Calculated properties

formula  space group  system  theory  result  measured
KPt2AgAu2  Cmmm  -  DFT-r2SCAN  magnetization M 0.00 μB/atom  -
Lu2O3  Ia-3  -  DFT-r2SCAN  volume per atom 13.9 Å3/atom  volume = 14.04 Å³/atom (diffraction)
monoclinic Ti15GaO32  Cm  -  r2SCAN+U  ΔEf -3.17 eV per atom  -
rhombohedral Sn5Al3Be3Ir5Os3Ta8  R3m  -  DFT-r2SCAN  magnetization M 0.00 μB/atom  -
orthorhombic Mg2GeO4  Imma  -  r2SCAN+rVV10  volume per atom 10.2 Å3/atom  Mg2GeO4 (Fd-3m): volume = 10.01 Å³/atom (diffraction)
(001) tetragonal Cu5O surface  I4/mmm  slab: large  DFT-r2SCAN  DFT-r2SCAN adsorption energy of atomic hydrogen -0.57 eV; DFT-r2SCAN adsorption energy of atomic oxygen 2.07 eV; E_ads(H) − E_ads(O) (r2SCAN) -2.64 eV  -
(001) monoclinic Cu4NiGe surface  P21/m  treated as non-magnetic  DFT-r2SCAN  E_surf 1.32 J/m2  -
monoclinic Mo15As11  Cm  -  DFT-r2SCAN  magnetization M 0.00 μB/atom  -
tetragonal Y2Ba3O6  I4/mmm  -  DFT-HSE06  computed bandgap energy 3.99 eV  -
trigonal Nb6Ba3Si4O26  P31m  -  DFT-HSE06  computed bandgap energy 4.34 eV  -
monoclinic SnInZnCu3O6  C2  -  DFT-HSE06  ΔEf -1.20 eV per atom  -
tetragonal ZnBeC2N4  I-42d  -  DFT-r2SCAN  magnetization M 0.00 μB/atom  -